First-principles data

[EAM (force field)] MoW4 (#87): average volume per atom = 15.9 Å3/atom
[PBEsol] AgCuS (P4/nmm): average volume per atom = 15.3 Å3/atom; vs measured: AgCuS (Pmc21): volume = 17.63 Å³/atom (120 K, diffraction)
[optB88-vdW] simple cubic elemental silicon, optimized from Pm-3m input geometry: average volume per atom = 17.1 Å3/atom; vs measured: Si (Fd-3m): volume = 20.02 Å³/atom (298 K, diffraction)
[WC] Pb3S2Se (P-3m1), -3% biaxial strain in the (0001) plane: average volume per atom = 26.3 Å3/atom
[WC] Sn (elemental tin) (#194): average volume per atom = 34.7 Å3/atom; vs measured: Sn (I41/amd): volume = 27.06 Å³/atom (298 K, diffraction)
[PBEsol] BiNaSe2 (#166): average volume per atom = 26.4 Å3/atom
[PBEsol] Lu2GaScS6 (P-6m2): average volume per atom = 22.4 Å3/atom
[PBEsol] Te3SeO12 (P4/m), at 2.5 GPa: average volume per atom = 12.2 Å3/atom
[MACE-MPA-0 (machine-learned potential)] MoGeSi (#107), -2.4% (110) biaxial strain: average volume per atom = 13.9 Å3/atom
[PBEsol] AlMg (#166), -1% strain applied along the [1-100] axis: average volume per atom = 19.1 Å3/atom
[MACE-MPA-0 (machine-learned potential)] Y3O4Cl (#123): average volume per atom = 17.6 Å3/atom
[PBEsol] LaLuAl2O6 (I-42m), -1.2% biaxial strain in the (100) plane: average volume per atom = 10.2 Å3/atom